Simulation summary

Within HISS, BiCuZn in #216 is found to have a calculated energy gap of 0.00 eV.

Within HSE06 hybrid DFT, an atomically thin sheet of BrCoSe in #12 (1-layer slab) is found to have a CBM depth below vacuum of 4.25 eV.

Within DFT (PBEsol), the (100) surface of Nb8Sn in I4/mmm (9.8 Å film) is found to have a work function of 3.94 eV.

In substituting for Sn in hexagonal SnTi₃ (sublattice concentration 1/6) was studied in DFT (PBEsol), where its energy of substitution equals 0.68 eV.

A neutral La interstitial in LaNa₂Se₄Y in #10 (32-atom supercell, elemental reference states) was studied in HSE06 hybrid DFT (remark: doubtful: it includes the strain energy of another functional's geometry), where its formation energy E_f equals 0.72 eV.

AlIrO₄ in #65 was studied in DFT (PBEsol), where its average volume per atom equals 9.8 Å³ per atom.

Within DFT-LDA, neutral antisite Sc on the Y sublattice in Ge₂ScY in #26 (32-atom supercell, elemental reference states) (remark: doubtful: it includes the strain energy of another functional's geometry) is found to have a formation energy E_f of 0.34 eV.

Within HSE06 hybrid DFT, Ca₂Ge₄Pt₃Zr in #115 is found to have a DOS near E_F (about ±0.4 eV) of 0.353 states/eV per atom, a polycrystalline shear modulus in the Voigt-Reuss-Hill approximation of 35.22 GPa, a Young's modulus E in the Hill approximation of 95.46 GPa, an elastic constant C11 of 145.9 GPa, an elastic constant C12 of 76.56 GPa and an elastic constant C13 of 97.09 GPa.

Within HSE06 hybrid DFT, the (100) surface of ordered Sr₀.₅Ca₀.₅NbO₃ in #121 (film thickness 5.6 Å) is found to have a DOS near E_F (about ±0.2 eV) of 0.382 states/eV per atom.

The (001) surface of H₂PdRb₂ in #139 (film thickness 6.3 Å) was studied in DFT (PBEsol), where its ionization energy equals 1.95 eV.

Within r2SCAN+SOC, Ta substituting for Nb in K₃Nb₂O₉Zr in #164 (sublattice concentration 1/6) is found to have a DOS near E_F (about ±0.4 eV) of 0.391 states/eV per atom.

CrN₆Ti₃Zr₂ in #38 was studied in PBEsol+DMFT, where its max. long-lived d moment (PM state) equals 2.256 μ_B and its largest instantaneous d-shell moment m_inst equals 2.752 μ_B.

CoCrNiPt in #47 was studied in PET-OMat-S (machine-learned potential), where its B_0 equals 158 GPa.

Eu substituting for Ba in Ba₄Bi₃KO in #69 (sublattice concentration 1/16) was studied in DFT (PBEsol), where its total spin moment m_s of the cell equals 7 μ_B and its maximum local spin moment equals 6.598 μ_B.

Within DFT (PBEsol), the (0001) surface of Co₃Ge₂Zn₂ in #166 (film thickness 19.3 Å) is found to have a specific surface energy of 1.53 J m-2.

Within DFT (PBEsol), the (001) surface of CuSn₂Sr in #63 (film thickness 9.0 Å) is found to have a calculated energy gap of 0.00 eV.

Within r2SCAN+rVV10, CoNi in #62 is found to have a net magnetic moment μ of 1.30 μ_B/atom. Measurements on CoNi (alloy, Fm-3m) find a saturation moment per atom of 1.235 μB (magnetic induction).

Mn₂Ti in #227 was studied in PBEsol+DMFT, where its max. long-lived d moment (PM state) equals 0.751 μ_B and its largest instantaneous d-shell moment m_inst equals 2.167 μ_B.

A neutral vacant In site (next to 12 Cu and 4 In) in Cu₈HfIn₃ in #156 (calculated in a cell of 36 atoms) was studied in DFT (PBEsol), where its DOS near E_F (about ±0.4 eV) equals 0.305 states/eV per atom.

Neutral antisite Pb on the Ca sublattice in CaO₆PbTi₂ in #99 (40-atom supercell, elemental reference states) was studied in BLYP (remark: doubtful: it includes the strain energy of another functional's geometry), where its formation energy E_f equals 4.33 eV.

Within PET-MAD-S 1.6+D3(BJ) (machine-learned potential), ordered BeHg₀.₅Zn₁.₅S₃ in #5 is found to have an E_f of -0.99 eV atom⁻¹.

Within r2SCAN meta-GGA, a (100)-oriented slab of Ag₅Pt₂ (approximately 9 Å thick, {310} in cubic notation) is found to have a work function of 4.93 eV.

Within HSE06 hybrid DFT, C substituting for N (site 5 of 7) in Al₄Ga₂InN₇ in #160 (sublattice concentration 1/21) (remark: doubtful: it includes the strain energy of another functional's geometry) is found to have an energy of substitution of 3.92 eV.

Within DFT (PBEsol), the (110) surface of CuRhTi in #107 (film thickness 8.9 Å) is found to have a DOS near E_F (about ±0.2 eV) of 0.873 states/eV per atom.